First-principles data

We ran HSE06 hybrid DFT on BeCdGe₂P₄ in I4̄ and found that its theoretical least direct gap is 2.01 eV. When Ba3MgTa2O9 in P-3m1 is calculated with HSE06 hybrid DFT, the theoretical least direct gap is 5.06 eV. We ran HSE06 hybrid DFT on Gd₂Ti₂O₅Te₂ in I4/mmm and found that its theoretical least direct gap is 0.06 eV. When Ba₂CaAs₂ in Ibam is calculated with HSE06 hybrid DFT, the theoretical least direct gap is 1.14 eV. We ran HSE06 hybrid DFT on KMgSb in P4/nmm and found that its theoretical least direct gap is 1.87 eV. We ran HSE06 hybrid DFT on YPtBr in P-3m1 and found that its theoretical least direct gap is 1.38 eV. We ran HSE06 hybrid DFT on powellite (CaMoO₄) and found that its theoretical least direct gap is 4.88 eV and its theoretical band gap with spin-orbit coupling is 4.88 eV. As measured, it has a band gap of 4.5 eV (tetragonal scheelite, single crystal, optical absorption) and a band gap of 3.87 eV (powder, optical band gap). When Mg2SnSiN4 in I-42m is calculated with r2SCAN meta-GGA, the theoretical least direct gap is 2.36 eV. We ran r2SCAN meta-GGA on Ag2HgSiS4 in I-42m and found that its theoretical least direct gap is 0.98 eV. We ran HSE06 hybrid DFT on ZnGeO₃ in Pnma and found that its theoretical least direct gap is 4.06 eV. When Ca₂Zr₃O₈ in C2/m is calculated with HSE06 hybrid DFT, the theoretical least direct gap is 5.50 eV. When double perovskite Sr₂ScTaO₆ in P2₁/c is calculated with HSE06 hybrid DFT, the theoretical least direct gap is 5.16 eV. When BaTa₈O₁₄ in Pbam is calculated with HSE06 hybrid DFT, the theoretical least direct gap is 1.07 eV. We ran HSE06 hybrid DFT on LiYSiO₄ in P2₁/c and found that its theoretical least direct gap is 6.99 eV, its density is 3.77 g/cm³ and its energy above competing phases is -8 meV/atom. We ran HSE06 hybrid DFT on β-Ga₂Se₃ and found that its theoretical least direct gap is 2.11 eV and its theoretical band gap with spin-orbit coupling is 2.05 eV. Experimentally, Ga2Se3 (Cc) has a band gap of 1.98 eV (β, 300 K, electrical). We ran HSE06 hybrid DFT on elpasolite Cs₂AgBiCl₆ and found that its theoretical least direct gap is 3.86 eV. When Rb₂SiS₃ in C2/m is calculated with HSE06 hybrid DFT, the theoretical least direct gap is 4.00 eV, the theoretical band gap with spin-orbit coupling is 3.93 eV, the density is 2.66 g/cm³ and the energy above competing phases is -39 meV/atom. We ran HSE06 hybrid DFT on Dy₂O₃ in P3̄m1 (remark: 4f levels left out) and found that its theoretical least direct gap is 6.03 eV and its theoretical band gap with spin-orbit coupling is 5.75 eV. As measured, Dy2O3 (Ia-3) has a band gap of 5.0 eV. We ran r2SCANh on V₃MoO₆ in R3 and found that its theoretical least direct gap is 1.21 eV, its density is 5.52 g/cm³ and its energy above competing phases is 18 meV/atom. When Sr₃Y₂Ge₃O₁₂ in Ia3̄d is calculated with HSE06 hybrid DFT, the theoretical least direct gap is 5.05 eV and the theoretical band gap with spin-orbit coupling is 5.05 eV. We ran r2SCAN+rVV10 on ordered In₀.₇₅Ga₀.₂₅P in P4̄3m and found that its theoretical least direct gap is 1.24 eV. Experimentally, In0.75Ga0.25P (P63mc) has a band gap of 1.6 eV (nanostructure, 10 K, photoluminescence assigned to band-to-band emission). When BiGeTe₃ in P3̄1m is calculated with HSE06 hybrid DFT, the theoretical least direct gap is 0.83 eV. We ran HSE06 hybrid DFT on K₂La₂O(BO₃)₂ in P2₁/c and found that its theoretical least direct gap is 5.89 eV. When Ca₂Cd₃Se₄S in I4̄m2 is calculated with HSE06 hybrid DFT, the theoretical least direct gap is 2.15 eV, the density is 4.15 g/cm³ and the energy above competing phases is 125 meV/atom.